Simulation summary

Formula	Symmetry	System	Functional	Cell volume per atom [Å3/atom]	experiment
DyZnSn	P6_3/mmc, hexagonal	-	DFT (r2SCAN)	22.9	-
BiSb2Se2	C2/m, monoclinic	no spin	r²SCAN+D4	30.1	-
CuCd2GaS4	Cm, monoclinic	-	DFT (r2SCAN)	21.9	-
Ga16Al16BiAs31	Fmm2, orthorhombic	-	r²SCANh	22.9	-
MnFe2Ga3	P4/mmm, tetragonal	-	DFT (r2SCAN)	13.2	-
HgGeN2	Pna2_1, orthorhombic	-	hybrid DFT (HSE06)	13.4	-
TiTaSb	I4/mmm	-	DFT (LDA)	18.5	-
RbCuO	I4/mmm, tetragonal	-	hybrid DFT (HSE06)	22.3	volume = 22.04 Å³/atom (diffraction)
CdZn2Te3	Cc, monoclinic	-	DFT (r2SCAN)	30.6	-
Y3ZnC3	Pmma, orthorhombic	-	r²SCAN+rVV10	17.7	-
Ga31O45(BO3)	P1, triclinic	-	r²SCANh	9.3	-
Ba7Al4Sb9	Pmmn, orthorhombic	-	r²SCAN+rVV10	35.3	-